## BaNi2P3 in Cmcm
r2SCAN results
volume: 19.4 Å³/atom

## Nb6SiC3 in P21/m
r2SCAN results
volume: 13.8 Å³/atom

## Hg3GeI2 in Cmce
r2SCAN+rVV10 results
volume: 36.0 Å³/atom

## Zr2P3S in P4mm
r2SCAN results
volume: 17.0 Å³/atom

## InIrO4 in P21/c
r2SCANh results
volume: 11.7 Å³/atom

## RbZnCl3 in Cmc21
r2SCAN+rVV10 results
volume: 27.4 Å³/atom

## La3AlSi2 in Cmcm
r2SCAN+rVV10 results
volume: 26.8 Å³/atom

## Ho3InN in Pm-3m
r2SCAN results
volume: 21.6 Å³/atom
experiment: volume = 21.59 Å³/atom (diffraction)

## titanium diantimonide (TiSb2) in I4/mcm
r2SCAN results
volume: 21.7 Å³/atom
experiment: volume = 21.51 Å³/atom (293 K, diffraction)

## stannite CZGeS in I-42m
r2SCAN+rVV10 results
volume: 18.3 Å³/atom

## Y6GaSi2 in P-62m
r2SCAN results
volume: 25.9 Å³/atom

## Sc2Au in Pnma
r2SCAN results
volume: 21.3 Å³/atom

## Hf3Ni4Sb4 in I-42m
r2SCAN results
volume: 19.8 Å³/atom

## Ag2Au3Zn3 in P4mm
r2SCAN results
volume: 16.1 Å³/atom

## theta-aluminum(III) oxide
HSE06 results
volume: 9.3 Å³/atom
experiment: volume = 9.37 Å³/atom (diffraction)

## Zr3Cu4Si2 in P-62m
r2SCAN results
volume: 15.4 Å³/atom
experiment: volume = 15.55 Å³/atom (diffraction)